DFT results

HfCo2P2 (P-3m1) | r2SCAN+rVV10 | energy of formation: -0.88 eV per atom
InAl2PSb2 (P3m1), (11-20) surface, 8.5 Å film | GGA-PBEsol | electron affinity: 4.15 eV
Ca2ZnNAs (P4/mmm), point defect Si(As), 1-in-6 replacement | BEEF-vdW (remark: doubtful: it includes the strain energy of another functional's geometry) | substitution energy: 1.96 eV
Mg3MnN3 (Cmcm), point defect V(N)[0] (5-fold site), 28-atom host supercell, chemical potentials taken from the elemental phases | BEEF-vdW (remark: doubtful: it includes the strain energy of another functional's geometry) | defect formation energy: 2.59 eV
IrRh2In4(10-11) surface (R-3m), slab thickness = 3.8 Å | r2SCAN+SOC (remark: doubtful: it includes the strain energy of another functional's geometry) | surface energy: 1.26 J/m²
BaTiO3 (C2/c) | r2SCAN+D3(BJ)-ATM | volume: 17.6 Å³ per atom [observed: BaTiO3 (R3m): volume 12.83 Å³/atom (diffraction)]
Mg3BN3 (P4/mmm), (110) surface, 8.7 Å film | HSE12s | electron affinity: 2.79 eV
Ag2SiS3 (Cmc21) | HSE12s | calculated band gap: 2.58 eV
HfZrZn4 (F-43m), point defect Al(Zn), 1-in-16 replacement | rev-vdW-DF2 (remark: doubtful: it includes the strain energy of another functional's geometry) | substitution energy: -0.49 eV
In2GaAsSb2 (I-4m2), (100) surface, 11.0 Å film | HSE | ionization potential: 4.85 eV
SrRh2Ga2(010) surface (Fddd), slab thickness = 10.5 Å | HSE (remark: doubtful: it includes the strain energy of another functional's geometry) | surface energy: 1.46 J/m²
Ca2Pd3Sn2 (R3m) | GGA-PBEsol | elastic constant C33: 102.5 GPa | elastic constant C44: 34.17 GPa | Poisson's ratio (Hill average): 0.332
Y3Pd2Al7 (R-3m) | HSE | bulk modulus: 97 GPa
elemental silicon-III, point defect Ir(Si), 1-in-64 replacement | HSE | calculated widest gap near the Fermi level: 0.324 eV | calculated gap between filled and empty levels: 0.000 eV [observed: undoped Si (Ia-3): band gap 0.03 eV (far-infrared transmission)]
Rb2MoO2S2 (C2/c), (001) surface, 8.4 Å film | r2SCAN+SOC | surface energy: 0.16 J/m²
Na3LiC2O6 (P-6m2) | mBJ | calculated band gap: 7.46 eV
Nb2Rh2InSb (I-42d), (110) surface, 4.3 Å film | GGA-PBEsol | surface energy: 1.88 J/m²
Hf2ZrVSe8 (P2/m) | r2SCAN+D3(BJ) | density of states within about 0.4 eV of the Fermi level: 0.275 states/eV per atom | spin polarisation near the Fermi level: 59.72 % | largest spin moment on one atom: 1.556 μB
CaPd2GeSi (P4/nmm), neutral Pd vacancy (5-fold site), 30-atom cell, from the pure elements | optB88-vdW (remark: doubtful: it includes the strain energy of another functional's geometry) | defect formation energy: 1.23 eV
ScFeC2 (P4/nmm) | r²SCAN | volume: 10.3 Å³ per atom
BaCa3Pd (Pm-3m) | AM05 | density of states within about 0.4 eV of the Fermi level: 0.900 states/eV per atom
TaSn2S2Se4 (P3m1) | HISS | density of states within about 0.4 eV of the Fermi level: 0.191 states/eV per atom
BaSr, (001)-cut slab, thickness ≈ 10 Å, La substituted for the outermost Ba | GGA-PBEsol | calculated band gap: 0.00 eV
CsO (caesium peroxide) (Cmce), (110) surface, slab thickness = 8.0 Å | HSE12s | calculated smallest direct gap: 1.991 eV
Hf2TiS4Se2 (C2/m), two-dimensional crystal, 1-layer-thick film | HSE12s (remark: doubtful: the run may have ended in a false, metastable or unconverged electronic or spin state) | calculated band gap: 1.13 eV
Ti2PdN(11-20) surface (R-3m), slab thickness = 5.9 Å | HSE (remark: doubtful: it includes the strain energy of another functional's geometry) | surface energy: 2.11 J/m²
W3RhB3 (Cmcm), neutral W vacancy (15-fold site), 42-atom cell, from the pure elements | PET-OMat-S (machine-learned potential) | defect formation energy: 2.38 eV
LuBiO4 (P2/c), (001) surface, 10.8 Å film | r²SCAN | electron affinity: 6.29 eV
Y9ZrIn6 (P1), far configuration | MS0 | density of states within about 0.4 eV of the Fermi level: 0.899 states/eV per atom
In3AlAs2Sb2 (P3m1), point defect Te(Sb) (site 2 of 2), 1-in-8 replacement | AM05 | calculated gap between filled and empty levels: 0.000 eV
La2BiSbO8 (I-4) | HSE (remark: doubtful: the cell and its end members may not have kept one structure) | energy of mixing from LaBiO4 and LaSbO4 in the I41/a structure: 2.554 meV/atom
Ti2Cr2CuTe8 (Imm2) | r²SCAN | energy of formation: -0.57 eV per atom